First-principles data

Q: What does r2SCAN give for Cd4ZnHgTe6 [Pm] (+2.25% uniaxial strain along [010])?
A: The volume is 34.4 Å³/atom.

Q: What does PET-OMat-S (machine-learned potential) give for Cr2AlNbTe6 [R3, no. 146]?
A: The elastic constant C44 is 38.98 GPa, the Poisson's ratio (Hill average) is 0.215, the longitudinal speed of sound in a polycrystal is 3.341 km/s, the transverse speed of sound in a polycrystal is 2.013 km/s and the elastic Debye temperature is 225.2 K.

Task: estimate the PBE result for HoNiP [I41md].
Answer: volume 16.7 Å³/atom

Q: What does PBE give for Si3N4 [P63/m, no. 176] (on the lattice of Ge3N4)?
A: The mean distance to the nearest neighbour is 1.846 Å and the mean distance from the Si site to its 4 nearest neighbours is 1.851 Å.

Task: estimate the PET-OMat-S (machine-learned potential) result for Cs2LiInCl4 [P4mm, no. 99].
Answer: lowest optical phonon at the zone centre (negative if imaginary) -31.02 cm⁻¹

Q: What does rigid-ion Morse (force field) give for GeSiO4 [Cmmm] (-1% uniaxial strain along [001])?
A: The volume is 8.8 Å³/atom.

Q: What does PBE give for Li3SbNi2O6 [C2/c, no. 15] (+1.5% biaxial strain in the (100) plane)?
A: The net moment is 0.33 μB/atom.

Q: What does WC give for cubic perovskite PbHfO3?
A: The computed band gap is 2.32 eV.
In the lab, PbHfO3 (perovskite, Pbam) shows a band gap of 3.4 eV (optical measurement).

Q: What does PBE give for Mg3Zn5O8 [Pm] (+2.25% shear strain between [001] and [010])?
A: The mean distance to the nearest neighbour is 1.992 Å, the shortest distance from O to its first shell of neighbours is 1.981 Å and the longest distance from O to its first shell of neighbours is 2.023 Å.

Q: What does Stillinger-Weber (force field) give for Hg2SeTe [P3m1]?
A: The elastic constant C44 is 14.61 GPa, the Poisson's ratio (Hill average) is 0.345, the longitudinal speed of sound in a polycrystal is 2.878 km/s, the transverse speed of sound in a polycrystal is 1.401 km/s and the elastic Debye temperature is 149.4 K.

Task: estimate the LDA result for AuCuSn2 [P3m1] (-1% uniaxial strain along [0001]).
Answer: computed band gap 0.00 eV

Q: What does PBE give for Nb2CN [P4/nmm, no. 129]?
A: The density of states within about 0.2 eV of the Fermi level is 0.432 states/eV per atom.

Task: estimate the PET-OMat-S (machine-learned potential) result for CdCu3O4 [Pm, no. 6] (+1.2% biaxial strain in the (001) plane).
Answer: energy relative to the unstrained cell 1.167 meV/atom and mean in-plane stress, positive in tension 1.256 GPa

Task: estimate the PBEsol result for CdS [P63mc, no. 186] (on the lattice of CdSe).
Answer: lowest optical phonon at the zone centre (negative if imaginary) 50.06 cm⁻¹

Q: What does PBE give for hexagonal CdSe (-1.2% biaxial strain in the (0001) plane)?
A: The strain normal to the (0001) plane is 1.024 %.

Q: What does MACE-MPA-0 (machine-learned potential) give for InSc3O6 [Cm, no. 8]?
A: The shear modulus (Hill average) is 51.76 GPa, the Young's modulus (Hill average) is 138.6 GPa, the Poisson's ratio (Hill average) is 0.339, the longitudinal speed of sound in a polycrystal is 6.849 km/s, the transverse speed of sound in a polycrystal is 3.382 km/s and the elastic Debye temperature is 484.7 K.